Computed values

Q: What does DFT-PBEsol give for hieratite (K2SiF6)?
A: The length of lattice vector a is 8.072 Å, the density is 2.782 g/cm³, the average nearest-neighbour interatomic distance is 1.964 Å and the average distance from K to its 12 nearest neighbors is 2.871 Å.
In experiments on K2SiF6 (Fm-3m), a = 8.142 Å (diffraction) and the density is 2.665 g/cm³ (hieratite, synthetic).

Task: estimate the HSE06+D3 result for a two-dimensional crystal of HgPF6Br (P1) (1 monolayer).
Answer: average nearest-neighbour interatomic distance 1.809 Å, vertical height h between the lowest and highest atoms 4.659 Å, length of lattice vector a 4.489 Å and unit-cell parameter b 5.357 Å

Task: estimate the PET-OMAD-S (machine-learned potential) result for substitutional Pt on the Ru site in Ni3Ru3Mo2 (P-6m2) (1-in-9 replacement).
Answer: substitutional energy -0.55 eV

Q: What does HISS+SOC give for a thin (010)-oriented layer of ordered Mg0.5Hg0.5S (ca. 9 Å thick, in the ordered crystal's own setting, outermost Hg sites occupied by Zn)?
A: The calculated minimum direct band gap is 3.405 eV.